Sc3PdN (space group I4/mcm, no. 140) / MACE-MPA-0 (machine-learned potential) / mean atomic volume: 16.8 Å^3/atom
AuInTe4 (space group C2/m) / PET-OMat-S (machine-learned potential) / mean atomic volume: 30.9 Å^3/atom
Sr2Ru4Ge2AsP (space group Amm2), +2% biaxial strain in the (100) plane / MACE-MPA-0 (machine-learned potential) / mean atomic volume: 20.1 Å^3/atom
Cr2Sn (space group I4/mmm, no. 139) / mBEEF / mean atomic volume: 13.9 Å^3/atom
In5NP3As (space group R3m, no. 160) / DFT-LDA / mean atomic volume: 23.4 Å^3/atom
BaLaPd2Ga2 (space group P-3m1, no. 164) / r²SCAN+SOC / mean atomic volume: 25.1 Å^3/atom
bct Si (space group I4/mmm, no. 139) / CHGNet 0.3.0 (machine-learned potential) / mean atomic volume: 21.5 Å^3/atom [experiment: Si (Fd-3m): volume = 20.02 Å³/atom (300 K, diffraction)]
YZn2Ge (space group Amm2) / PET-OMat-S (machine-learned potential) / mean atomic volume: 19.0 Å^3/atom
InAl3As4 (space group P-43m) / BLYP / mean atomic volume: 26.0 Å^3/atom
LiBeZrAu (space group F-43m, no. 216) / SCAN+rVV10 / mean atomic volume: 15.0 Å^3/atom
Ni2Ge3O8 (space group C2/m, no. 12) / SOGGA / mean atomic volume: 10.1 Å^3/atom
KBrCl2 (space group R-3m, no. 166) / PBEsol0 / mean atomic volume: 39.3 Å^3/atom
TiNiC (space group P-62m, no. 189) / DFT (r2SCAN) / mean atomic volume: 9.6 Å^3/atom
Ca4H3F5 (space group P-43m, no. 215) / MS2 / mean atomic volume: 13.5 Å^3/atom
AgLaTiO4 (space group P4/nmm, no. 129) / N12 / mean atomic volume: 13.6 Å^3/atom [experiment: volume = 13.31 Å³/atom (diffraction)]
Mg3Zn2Se5 (space group I-4m2, no. 119) / SCAN / mean atomic volume: 24.6 Å^3/atom